At the r2SCAN level, orthorhombic Sr3Ni2 [Cmmm] shows a ρλ along the worst axis of 45.8 ×10⁻¹⁶ Ω m² and a degree of spin polarization of the current of -15 %.
According to r2SCAN+rVV10, Sn(BF4)F [Cc] has an atomic volume of 14.0 Å³/atom.
According to r2SCAN, hexagonal Nb5Si3B [P63/mcm] has a mean atoms-in-molecules (AIM) basin volume for Nb of 13.8 Å3, a mean atoms-in-molecules (AIM) basin volume for Si of 17.6 Å3 and a mean atoms-in-molecules (AIM) basin volume for B of 11.1 Å3.
At the r2SCAN+rVV10 level, trigonal HfNbTe4 [P-3m1] shows an unscreened Drude ħω_p of 2.76 eV, an unscreened plasma energy (minimum over polarisation directions) of 0.68 eV, a first (lowest) plasmon energy of 17.92 eV, an absorptance averaged over the solar spectrum in the opaque limit of 56 %, a luminous transmittance of a 10 nm thick film of 54 % and a width of the hyperbolic frequency range of 0.17 eV.
According to r2SCAN, zinc blende MnS has a modulus of rigidity of 18.1 GPa, an elastic modulus (E) of 49.3 GPa, a transverse contraction ratio of 0.36, a ρ of 3.40 g cm⁻³, a bulk modulus of 59.9 GPa and an elastic anisotropy (universal index) of 0.82. In the lab, it shows a density of 3.3 g/cm³ (β). In the lab, MnS (Fm-3m) shows a bulk modulus of 72 GPa.
At the r2SCAN+rVV10 level, triclinic C12H10CoN8 [P-1] shows a first-neighbor distance r(C–H) of 1.08 angstrom, a NN N–N separation of 1.15 angstrom, a first-neighbor distance r(C–N) of 1.34 angstrom and a first-neighbor distance r(Co–N) of 2.08 angstrom.
At the r2SCAN level, SrAgZn [P-6m2] shows an enthalpy of formation of -0.27 eV atom⁻¹.
According to HSE06, rhombohedral Li2Ni3AsO8 [R-3] has a theoretical energy band gap of 2.34 eV.
At the HSE06 level, orthorhombic ZnBeSe2 [Pmc21] shows a theoretical energy band gap of 3.47 eV.
According to r2SCAN+rVV10, hexagonal VMo3Se8 [P-6m2] has an atomic volume of 20.7 Å³/atom.
According to HSE06, Cs2RuBr5Cl [I4mm] has a theoretical energy band gap of 1.67 eV.
According to r2SCAN+rVV10, triclinic C7H4FeN3O2S2 [P-1] has an electric field gradient (EFG) V_zz at iron nuclei of -5.73 ×10²¹ V/m² and an EFG asymmetry (Fe) of 0.78.
At the r2SCAN shifted to the HSE06 gap level, rhombohedral PbHgF6 [R-3] shows a refractive index for 589 nm light polarised normal to the c axis of 1.68 and a refractive index at 589 nm for light polarized along c of 1.72.
At the r2SCAN+rVV10 level, orthorhombic K2BaCdBiSb [Pmc21] shows an electric field gradient (EFG) V_zz at bismuth nuclei of -50.4 ×10²¹ V/m², an EFG asymmetry (Bi) of 0.75, a magnitude of the Bi quadrupole coupling constant of 515 MHz, a position of the highest-frequency peak in the bismuth NQR spectrum of 81.8 MHz, an electric field gradient (EFG) V_zz at antimony nuclei of -23.8 ×10²¹ V/m² and an EFG asymmetry (Sb) of 0.92.
At the r2SCAN level, Ca3LaIn4 [R-3m] shows an elastic constant C11 of 84.2 GPa, an elastic constant C12 of 24.6 GPa, an elastic constant C13 of 16.6 GPa, an elastic constant C33 of 90.6 GPa, an elastic constant C44 of 18.2 GPa and an elastic constant C14 of -14.7 GPa.
According to r2SCAN + spin-orbit coupling, CaSeO3 [P21] has a r2SCAN gap with SOC of 4.52 eV.
At the r2SCAN level, monoclinic Cu3Ag [C2/m] shows a mean atoms-in-molecules (AIM) basin volume for Cu of 12.2 Å3 and a mean atoms-in-molecules (AIM) basin volume for Ag of 15.4 Å3.
At the r2SCAN level, Sr5Al5Bi [P-6m2] shows a ρλ along the worst axis of 282 ×10⁻¹⁶ Ω m².
According to r2SCAN+rVV10, monoclinic Cs2Na2PuS4 [C2/m] has an enthalpy of formation of -1.53 eV atom⁻¹.
At the GW (G0W0@r2SCAN) level, cubic Hf3N4 shows a theoretical min. direct gap of 1.92 eV, a quasiparticle weight at the valence band maximum of 0.78, a spectral weight of the quasiparticle peak at the CBM of 0.82, a theoretical band gap including spin-orbit coupling of 1.82 eV and a theoretical minimum vertical band gap in the presence of SOC of 1.82 eV. Measurements on it find a band gap of 1.8 eV (cubic (c-Hf3N4)) and a band gap of 1.8 eV (at an unstated temperature, by x-ray absorption and emission).
According to r2SCAN + spin-orbit coupling, monoclinic CsInS2 [C2/c] has a spin splitting of the valence band of 0.00 meV, a k-linear spin-splitting coefficient of the valence band of 0.00 eV Å, a spin splitting of the conduction band of 0.00 meV and a conduction-band spin-splitting coefficient α of 0.00 eV Å.
According to r2SCAN+rVV10, RbKTl2I8 [I-4] has a theoretical min. direct gap of 1.41 eV and a theoretical band gap including spin-orbit coupling of 1.16 eV.
At the HSE06 level, monoclinic Sr2Ca2Mn3FeO12 [Pm] shows a theoretical energy band gap of 0.00 eV.
At the r2SCAN + spin-orbit coupling level, triclinic C14H13BrN2OS [P-1] shows a spin splitting of the valence band of 0.00 meV, a k-linear spin-splitting coefficient of the valence band of 0.00 eV Å, a spin splitting of the conduction band of 0.00 meV and a conduction-band spin-splitting coefficient α of 0.00 eV Å.
At the r2SCAN + spin-orbit coupling level, orthorhombic KCu2TaSe4 [Ama2] shows a spin splitting of the valence band of 0.00 meV and a spin splitting of the conduction band of 22 meV.
According to r2SCAN shifted to the HSE06 gap, orthorhombic K2PO3F [Pnma] has a direct absorption onset at α = 1 μm⁻¹ of 7.56 eV, a theoretical blueshift of the absorption onset from the bandgap of 1.15 eV, a direct absorption onset at α = 10 μm⁻¹ of 8.80 eV, a direct contribution to the absorption coefficient at 589 nm of 0.00 per μm and a limiting efficiency of a 0.5-micrometre-thick solar cell based on the direct absorption spectrum of 0.0 %.
According to r2SCAN, trigonal Zr4In2BN [P-3m1] has a mean atoms-in-molecules (AIM) basin volume for Zr of 15.2 Å3, a mean atoms-in-molecules (AIM) basin volume for In of 29.5 Å3, a mean atoms-in-molecules (AIM) basin volume for B of 16.4 Å3 and a mean atoms-in-molecules (AIM) basin volume for N of 13.2 Å3.
According to r2SCAN, Zr3InN [P-1] has an electric field gradient (EFG) V_zz at indium nuclei of -13.7 ×10²¹ V/m², an EFG asymmetry (In) of 0.85, a magnitude of the In quadrupole coupling constant of 256 MHz, a position of the highest-frequency peak in the indium NQR spectrum of 40.1 MHz, an electric field gradient (EFG) V_zz at nitrogen nuclei of 0.40 ×10²¹ V/m² and an EFG asymmetry (N) of 0.47.
According to r2SCAN, BaIrAs2 [Cmcm] has a Drude plasma energy ħΩ_p of 3.66 eV, an rms electron group velocity at E_F of 5.81 ×10⁵ m/s, a ρλ of 22.3 ×10⁻¹⁶ Ω m², a lowest plasma frequency ω_p of 2.87 eV, a largest principal value of ω_p of 4.63 eV and a resistivity–mean free path product along the best axis of 15.3 ×10⁻¹⁶ Ω m².
At the r2SCAN level, orthorhombic VRh2Pt3 [Fddd] shows a mean atoms-in-molecules (AIM) basin volume for V of 9.2 Å3, a mean atoms-in-molecules (AIM) basin volume for Rh of 14.0 Å3 and a mean atoms-in-molecules (AIM) basin volume for Pt of 16.4 Å3.
At the r2SCAN level, orthorhombic SrNi2In [Pmma] shows an elastic constant C44 of 34.6 GPa, an elastic constant C55 of 13.0 GPa and an elastic constant C66 of 61.8 GPa.
According to r2SCAN, Ag3GeSe2S2 [C2] has a mean imaginary part of the interband dielectric function from 800 to 2500 nm of 6.6.